Computed values

Calculations on a 2D sheet of HfSn2S6 with HSEsol yield an EA of 5.48 eV.
Calculations on InAu4Ba2Si3 (No. 115) with HSE06 yield an elastic constant C33 of 109.3 GPa, an elastic constant C44 of 41.03 GPa, a ν_H of 0.312, a polycrystalline longitudinal sound velocity of 3.626 km s⁻¹, a polycrystalline shear wave velocity of 1.895 km s⁻¹ and a Debye temperature Θ_D from the average sound velocity of 224.0 K.
With HSE06, we obtain for K2S5 (No. 12) a computed energy gap of 2.12 eV.
With BEEF-vdW, we obtain for TaZr4N4 (No. 87) (ε_biax = +3% in the (001) plane) a DOS near E_F (about ±0.2 eV) of 0.405 states/eV per atom, a ΔE vs. the undeformed cell of 35.88 meV/atom and a mean in-plane stress (negative in compression) of 13.65 GPa.
Calculations on Cu2Au9Mn (No. 123) (under 5 GPa pressure) with PBEsol+DMFT yield a maximum PM-phase persistent d-shell moment of 3.972 μ_B and a maximum instantaneous local moment of a d shell of 4.046 μ_B.
With WC, we obtain for HgTe (No. 216) (remark: doubtful: it includes the strain energy of another functional's geometry) a ΔE relative to P42/mnm of -42.93 meV/atom.
With HSE06+D3(BJ), we obtain for C5H13N3O3 (No. 2) (ε_biax = -1% in the (001) plane) a computed energy gap of 5.75 eV.
With PBEsol, we obtain for MoWP2As2 (No. 8) (ε_biax = +0.75% in the (010) plane) a DOS near E_F (about ±0.2 eV) of 0.176 states/eV per atom, a ΔE vs. the undeformed cell of 1.917 meV/atom and a mean in-plane stress (negative in compression) of 2.733 GPa.
With PBEsol, we obtain for PX-phase TiPbO3 (under 10 GPa pressure) an orientationally averaged effective hole mass (harmonic average) of 0.945 m0.
With HSE12s, we obtain for AlHf5 (No. 189) a DOS near E_F (about ±0.2 eV) of 0.494 states/eV per atom.
With PBEsol, we obtain for Au2PbGa2 (P63/mmc) a lowest ω_opt(Γ) (< 0 if imaginary) of 23.93 cm⁻¹.
With TASK, we obtain for BiOsBa2O6 (No. 148) a largest single-site spin moment (m_max) of 2.323 μ_B.
Calculations on V6PtAl (Pm-3) with r2SCAN yield an enthalpy of formation of -0.36 eV per atom.
With PBEsol, we obtain for Ni2PdPtMn2 (No. 123) (under 4 GPa pressure) a net magnetic moment μ of 1.49 Bohr magnetons per atom.
In the lab, unstrained Au4V (I4/m) shows a saturation moment per atom of 0.2013 μB (pulsed-field magnetization). Calculations on Au4V (No. 12) (ε_biax = +3% in the (100) plane) with r2SCAN-L yield a net magnetic moment μ of 0.00 Bohr magnetons per atom.
Calculations on Ga4SrGe3 (No. 123) with r2SCAN yield a V/N of 21.7 Å^3/atom.